Simulation summary

According to optB88-vdW, tarapacaite (K2CrO4) (remark: without LO-TO splitting) has a highest zone-center phonon of 945 cm⁻¹. According to PET-OMat, harmonic, on a structure that the potential relaxed and DFT didn't, KEuGeS4 (No. 4) (remark: without LO-TO splitting) has a highest zone-center phonon of 383 cm⁻¹. According to PET-OMAD, harmonic, on a structure that the potential relaxed and DFT didn't, Si (remark: without LO-TO splitting) has a highest zone-center phonon of 506 cm⁻¹. Experiment gives it a highest zone-centre phonon of 520 cm⁻¹ (diamond cubic, single crystal, micro-Raman). At the vdW-DF2 level, rock-salt PbTe (remark: negative for an imaginary frequency, so the structure is unstable in this method; without LO-TO splitting) shows a highest zone-center phonon of -32 cm⁻¹. As measured, it has a highest zone-centre phonon of 25.81 cm⁻¹ (rocksalt, single crystal, 100 K, inelastic neutron scattering). According to vdW-DF-cx, pyrochlore Nd2Zr2O7 (remark: without LO-TO splitting) has a highest zone-center phonon of 751 cm⁻¹. At the vdW-DF-cx level, zinc-blende InAs (F-43m) (remark: without LO-TO splitting) shows a highest zone-center phonon of 208 cm⁻¹. Measurements on InAs (F-43m) find a highest zone-centre phonon of 217.4 cm⁻¹ (zincblende, 300 K, polarized micro-Raman). At the vdW-DF-cx level, HgCr2S4 (Fd-3m) (remark: without LO-TO splitting) shows a highest zone-center phonon of 376 cm⁻¹. According to PBE0, Cu3N (Pm-3m) (remark: without LO-TO splitting) has a highest zone-center phonon of 661 cm⁻¹. As measured, Cu3N (cubic anti-ReO3, Pm-3m) has a highest zone-centre phonon of 629.1 cm⁻¹ (film, FTIR reflectivity and transmissivity). According to optB88-vdW, Na2IrO3 (C2/m) (remark: without LO-TO splitting) has a highest zone-center phonon of 525 cm⁻¹. At the PBE+D3 level, TmPO4 (I41/amd) (remark: without LO-TO splitting) shows a highest zone-center phonon of 1037 cm⁻¹. Experiment gives TmPO4 (I41/amd) a highest zone-centre phonon of 1065 cm⁻¹ (single crystal, 295 K, polarised Raman scattering). At the RPBE level, Cr2O3 (No. 167) (remark: without LO-TO splitting) shows a highest zone-center phonon of 593 cm⁻¹. According to PET-OMAD, harmonic, on a structure that the potential relaxed and DFT didn't, AgGaTe2 (I-42d) (remark: without LO-TO splitting) has a highest zone-center phonon of 199 cm⁻¹.